Simulation summary

Within r2SCAN+D3(BJ)-ATM, monoclinic ordered Ge1.5Si1.5N4 (space group Cc) (remark: doubtful) is found to have a hole effective mass (harmonic mean over directions) of 1.504 m_e.
Within DFT (PBE), cubic Tb6Mn23P (space group Fm-3m) is found to have a lattice parameter along the a axis of 12.33 Å.
Within DFT (PBEsol), monoclinic Sc5In2N7 (space group C2/m) (-0.75% (001) biaxial strain) is found to have a calculated lowest direct band-gap energy E_dir of 0.788 eV.
In experiments on BN (hexagonal layered, P63/mmc), the smallest direct gap is 6.36 eV (film, 300 K, photocurrent excitation spectroscopy). BN (space group F-43m) (-2.4% uniaxial strain along [110]) was studied in hybrid DFT (HSE06), where its calculated lowest direct band-gap energy E_dir equals 10.18 eV.
tetragonal WGeSi (space group I4mm) was studied in PET-OMat-S (machine-learned potential), where its lowest ω_opt(Γ) (< 0 if imaginary) equals 174.1 1/cm.
trigonal NbCrCN (space group P3m1) was studied in MACE-MPA-0 (machine-learned potential), where its bulk modulus B0 equals 249 GPa.
Within DFT (r2SCAN), hexagonal Mg2CeCu9 (space group P6_3/mmc) (-3% (11-20) biaxial strain) is found to have a D(E) averaged from about 0.4 eV below to about 0.4 eV above EF of 0.726 states/eV per atom.
Within DFT (PBE), cubic W2CoGa (space group Fm-3m) (at the lattice parameters of Fe2CoGa) (remark: doubtful) is found to have a D(E) averaged from about 0.2 eV below to about 0.2 eV above EF of 0.725 states/eV per atom, a mean Fermi velocity ⟨vF⟩ of 4.074 10⁵ m/s and a max. atomic spin moment ms of 0.903 μ_B.
In the lab, LiZnPS4 (I-4) shows an optical gap of 3.38 eV (at an unstated temperature). tetragonal lithium zinc thiophosphate (space group I-4) was studied in hybrid DFT (HSE06), where its calculated electronic band gap equals 3.79 eV.
In experiments on CaS (Fm-3m), the static permittivity is 9.3. zinc-blende calcium monosulfide was studied in revPBE+D3(BJ), where its static εr equals 6.1.
Within DFT (PBEsol), KSnI2Br (space group Amm2) is found to have a hole effective mass (harmonic mean over directions) of 0.063 m_e.
hexagonal ordered Ta0.5Nb0.5N (space group P-6m2) was studied in DFT (PBEsol) (remark: without LO-TO splitting), where its top zone-centre optical mode equals 663 1/cm.
rhombohedral La5YO9 (space group R3) (+3.6% (0001) biaxial strain) was studied in HSE06@PBE, where its calculated lowest direct band-gap energy E_dir equals 5.485 eV.
Within optB88-vdW, trigonal WTi3Se5Te3 (space group P3m1) (under 2 GPa) is found to have a calculated electronic band gap of 0.00 eV.
Li2PtIn (space group F-43m) was studied in DFT (PBE), where its D(E) averaged from about 0.2 eV below to about 0.2 eV above EF equals 0.363 states/eV per atom, its mean Fermi velocity ⟨vF⟩ equals 8.591 10⁵ m/s, its VRH shear modulus G equals 21.15 GPa, its Hill Young's modulus EH equals 57.83 GPa, its C11 equals 81.60 GPa and its C12 equals 67.94 GPa.
rhombohedral AlB5N6 (space group R32) (+2% (0001) biaxial strain) was studied in GFN1-xTB (tight binding), where its hole effective mass (harmonic mean over directions) equals 1.421 m_e, its strain-induced change in total energy equals 21.15 meV per atom and its average in-plane stress (tensile positive) equals 15.96 GPa.
Within MACE-MPA-0 (machine-learned potential), HfZrSiGe (space group Pmma) (remark: doubtful) is found to have a VRH shear modulus G of 37.02 GPa, a Hill Young's modulus EH of 101.5 GPa, a frequency of the highest optical mode at Γ in the computed cell of 327.6 1/cm, a Hill-averaged Poisson ratio of 0.370, a longitudinal acoustic velocity (polycrystalline average) of 4.652 km/s and a transverse acoustic velocity vT in polycrystalline form of 2.112 km/s.
Within DFT (PBE), Fe3Ni4Hg (space group Pmmm) (+1.6% biaxial strain in the (001) plane) is found to have a lattice parameter along the a axis of 3.706 Å, a cell parameter along the b axis of 3.783 Å, a c-axis lattice parameter of 7.189 Å, a theoretical density of 9.932 g cm⁻³, an average nearest-neighbor distance of 2.515 Å and a smallest first-neighbour distance of iron of 2.455 Å.
GeBi3SbS7 (space group P3m1) was studied in r2SCAN+rVV10, where its calculated lowest direct band-gap energy E_dir equals 0.765 eV.
Within DFT (PBEsol), monoclinic ordered Hf0.5Zr0.25Ti0.25O2 (space group Pm) (-2.4% axial strain in the [001] direction) is found to have a strain-induced change in total energy of 2.612 meV per atom and a uniaxial stress (+ tensile, − compressive) of -2.821 GPa.
Measurements on CsCl (Pm-3m) find a band gap of 8.3 eV. B2 caesium chloride was studied in GW (G0W0@PBE), where its calculated electronic band gap equals 7.66 eV.
Within DFT (r2SCAN), orthorhombic ordered Ga0.5Al0.5P0.5Sb0.5 (space group Pmm2) is found to have a longitudinal acoustic velocity (polycrystalline average) of 5.418 km/s, a transverse acoustic velocity vT in polycrystalline form of 3.144 km/s and a Debye temperature derived from elastic moduli of 357.6 K.
When SiC (F-43m) is measured, the smallest direct gap is 6.0 eV (cubic, 300 K). 3C-carborundum was studied in revPBE+SOC, where its calculated lowest direct band-gap energy E_dir equals 4.508 eV.
Within SevenNet-l3i5 (machine-learned potential), monoclinic InAl2N3 (space group Cc) is found to have a volume of 12.2 Å^3/atom.